Computed values

TiO2 (space group #36) | the learned potential PET-MAD, at its own relaxed structure and not DFT's | volume V after geometry optimisation with a machine-learned force field 10.77 Å³ per atom | ML-potential energy of formation for structures optimised with the same potential -3.281 eV per atom | ML-potential decomposition energy (negative if stable, all structures relaxed with the same potential) 60 meV per atom; vs experiment: TiO2 (P42/mnm): volume = 10.41 Å³/atom (diffraction); TiO2 (phase not stated): formation enthalpy = -939.7 kJ/mol (298.15 K)